Calculated properties

NaLiTe [P-62m, No. 189] was studied in r²SCAN+D4, where its calculated width of the largest electronic gap close to EF equals 2.950 eV and its calculated HOMO-LUMO gap equals 2.950 eV.

Within GW (G0W0@PBEsol), double perovskite barium indium tantalate is found to have a calculated width of the largest electronic gap close to EF of 5.963 eV and a calculated HOMO-LUMO gap of 5.963 eV.

A neutral Au-on-I antisite defect in Sr4AuN2I [R-3m, No. 166] (32-atom supercell) was studied in HSE06 hybrid DFT, where its calculated width of the largest electronic gap close to EF equals 1.381 eV and its calculated HOMO-LUMO gap equals 1.381 eV.

Within r²SCAN+D3(BJ), ScGaO3 [C2/c, No. 15] is found to have a calculated width of the largest electronic gap close to EF of 4.187 eV and a calculated HOMO-LUMO gap of 4.187 eV.

A Cl-on-Te substitution (next to 3 As) in Ge2As2Te5 [P-3m1, No. 164] (Cl doping level: 5%) was studied in HSE06 hybrid DFT (remark: doubtful: the k-mesh, or the interpolation on it, may be too coarse), where its calculated width of the largest electronic gap close to EF equals 0.535 eV.

Within r2SCAN meta-GGA, neutral H in an interstitial position in SrGe2O5 [P-1, No. 2] (48-atom supercell) is found to have a calculated width of the largest electronic gap close to EF of 3.139 eV and a calculated HOMO-LUMO gap of 0.000 eV.

Within DFT (PBEsol), a neutral vacant Cl site (site 1 of 2) in Cs2NiCl5 [I4mm, No. 107] (32-atom supercell) (remark: doubtful) is found to have a calculated width of the largest electronic gap close to EF of 0.271 eV.

Within HSE06 hybrid DFT, a neutral Cl interstitial in Ag2PbMnCl6 [R-3] (30-atom cell) is found to have a calculated width of the largest electronic gap close to EF of 2.025 eV, a calculated HOMO-LUMO gap of 1.218 eV, a net μ_spin per cell of 14 μB and a maximum site-projected spin moment of 4.606 μB.

Mg3Y2Si3N8 [Pm, No. 6] was studied in PBE0, where its calculated width of the largest electronic gap close to EF equals 3.073 eV and its calculated HOMO-LUMO gap equals 3.073 eV.

Within HSE06 hybrid DFT, RbBaBr3 [Pmmn, No. 59] is found to have a calculated width of the largest electronic gap close to EF of 5.284 eV and a calculated HOMO-LUMO gap of 5.284 eV.

Within CAM-B3LYP, a Te-on-Hf substitution in 1T-hafnium diselenide [P-3m1, No. 164] (Te doping level: 25%) (remark: doubtful: differences from other cells or methods may come from unequal k-meshes, smearings or other settings) is found to have a calculated width of the largest electronic gap close to EF of 3.959 eV and a calculated HOMO-LUMO gap of 3.959 eV. In the lab, undoped HfSe2 (P-3m1) shows a band gap of 1.13 eV.

Within HSE06 hybrid DFT, an Ag-on-Zn substitution in hexagonal zinc metatitanate (1 of 8 replaced) is found to have a calculated width of the largest electronic gap close to EF of 2.452 eV, a calculated HOMO-LUMO gap of 1.253 eV, a net μ_spin per cell of 1 μB and a maximum site-projected spin moment of 0.538 μB. In the lab, undoped ZnTiO3 (R-3) shows a band gap of 3.06 eV.

Within r²SCAN+D3(BJ)-ATM, S substituting for Br (site 1 of 3) in Rb2CuBr3 [Pnma] (1 in 24) is found to have a calculated width of the largest electronic gap close to EF of 2.199 eV and a calculated HOMO-LUMO gap of 0.111 eV.

Within HSE06 hybrid DFT, neutral H in an interstitial position in Ga5AlP3As3 [P3m1, No. 156] (36-atom supercell) is found to have a calculated width of the largest electronic gap close to EF of 1.567 eV and a calculated HOMO-LUMO gap of 0.000 eV.

Mg substituting for Zn in chalcopyrite ZnSnAs2 [I-42d] (1 in 8) was studied in SCAN0, where its calculated width of the largest electronic gap close to EF equals 1.339 eV and its calculated HOMO-LUMO gap equals 1.339 eV. Experiment gives undoped ZnSnAs2 (I-42d) a band gap of 0.7 eV (polycrystal, thermal gap from Arrhenius slope of high-temperature conductivity).

Within HSE06 hybrid DFT, a Hf-on-Ta substitution in ZrTaN3 [Pnma, No. 62] (1 of 8 replaced) is found to have a calculated width of the largest electronic gap close to EF of 0.421 eV and a calculated HOMO-LUMO gap of 0.000 eV.

A Ca-on-Ba substitution (7-fold site) in orthorhombic barium orthosilicate [Pnma, No. 62] (1 of 8 replaced) was studied in SCAN, where its calculated width of the largest electronic gap close to EF equals 5.414 eV and its calculated HOMO-LUMO gap equals 5.414 eV.

An As-on-Ga substitution in orthorhombic lanthanum gallate [Pnma, No. 62] (1 of 8 replaced) was studied in HSE06 hybrid DFT, where its calculated width of the largest electronic gap close to EF equals 4.024 eV and its calculated HOMO-LUMO gap equals 4.024 eV. As measured, undoped LaGaO3 (Pnma) has a band gap of 4.4 eV.

A Ti-on-Nb substitution (next to 3 S and 3 Se) in Li2Nb2Se3S [P3m1, No. 156] (1 of 8 replaced) was studied in HSE06 hybrid DFT, where its calculated width of the largest electronic gap close to EF equals 0.806 eV and its calculated HOMO-LUMO gap equals 0.000 eV.

A Sb-on-Pb substitution (site 1 of 2) in KNaPb2Br6 [R3, No. 146] (1 of 6 replaced) was studied in DFT (PBEsol) (remark: doubtful: the moment doesn't fit the electron count, so bands are partly filled on this k-mesh), where its calculated width of the largest electronic gap close to EF equals 1.850 eV and its calculated HOMO-LUMO gap equals 0.000 eV.

Within MN12-SX, a Cd-on-Zn substitution (next to 4 S) in Mg2Zn2S3Se [R3m, No. 160] (1 of 8 replaced) is found to have a calculated width of the largest electronic gap close to EF of 2.963 eV and a calculated HOMO-LUMO gap of 2.963 eV.

An As-on-Se substitution (site 2 of 2) in RbKLi2Se2 [P4mm, No. 99] (1 of 8 replaced) was studied in DFT (PBEsol), where its calculated width of the largest electronic gap close to EF equals 1.810 eV and its calculated HOMO-LUMO gap equals 0.000 eV.

anosovite-type tantalum(V) nitride was studied in r²SCAN+D3(BJ)-ATM, where its calculated width of the largest electronic gap close to EF equals 1.592 eV and its calculated HOMO-LUMO gap equals 1.592 eV.

A neutral vacant Ga site (site 3 of 8) in Ga8TeSe6S [P3m1, No. 156] (48-atom supercell) was studied in HSE06+D3(BJ), where its calculated width of the largest electronic gap close to EF equals 0.680 eV and its calculated HOMO-LUMO gap equals 0.000 eV.

A Hf-on-Mg substitution in chalcopyrite magnesium silicon arsenide (1 of 10 replaced) was studied in HSE06 hybrid DFT, where its calculated width of the largest electronic gap close to EF equals 1.138 eV, its calculated HOMO-LUMO gap equals 0.295 eV, its net μ_spin per cell equals 2 μB and its maximum site-projected spin moment equals 0.845 μB. As measured, undoped MgSiAs2 (I-42d) has a band gap of 1.83 eV.

Within DFT (PBEsol), RaCoO6At [P312, No. 149] (remark: doubtful) is found to have a calculated width of the largest electronic gap close to EF of 0.599 eV.

Within r2SCAN meta-GGA, a Hg-on-Cd substitution (site 2 of 2) in Mg3Cd3Zn2Se8 [P-4, No. 81] (1 of 6 replaced) is found to have a calculated width of the largest electronic gap close to EF of 1.821 eV and a calculated HOMO-LUMO gap of 1.821 eV.

A Br-on-Se substitution (site 2 of 3) in Re2SSe3 [P-1, No. 2] (1 of 18 replaced) was studied in r²SCAN+D3(BJ), where its calculated width of the largest electronic gap close to EF equals 1.111 eV and its calculated HOMO-LUMO gap equals 0.000 eV.

A B-on-Si substitution (site 2 of 5) in SnSi5C6 [Cm, No. 8] (1 of 15 replaced) was studied in r2SCAN meta-GGA, where its calculated width of the largest electronic gap close to EF equals 2.329 eV and its calculated HOMO-LUMO gap equals 0.000 eV.

Within HSE06 hybrid DFT, a substitutional Co impurity (site 1 of 3) in open-framework silicon (Si24) (1 of 60 replaced) is found to have a calculated width of the largest electronic gap close to EF of 0.546 eV, a calculated HOMO-LUMO gap of 0.546 eV, a net μ_spin per cell of 1 μB and a maximum site-projected spin moment of 1.761 μB. Experiment gives undoped Si (open-framework Si24, Cmcm) a band gap of 1.3 eV (quasidirect).

Within r2SCAN meta-GGA, a C-on-N substitution (next to 1 Li, 1 Nb and 4 Sc) in LiSc2NbN4 [Fmm2, No. 42] (1 of 16 replaced) is found to have a calculated width of the largest electronic gap close to EF of 1.033 eV and a calculated HOMO-LUMO gap of 0.000 eV.

Within r2SCAN meta-GGA, orthorhombic perovskite strontium zirconate [Pnma, No. 62] is found to have a calculated width of the largest electronic gap close to EF of 4.286 eV and a calculated HOMO-LUMO gap of 4.286 eV.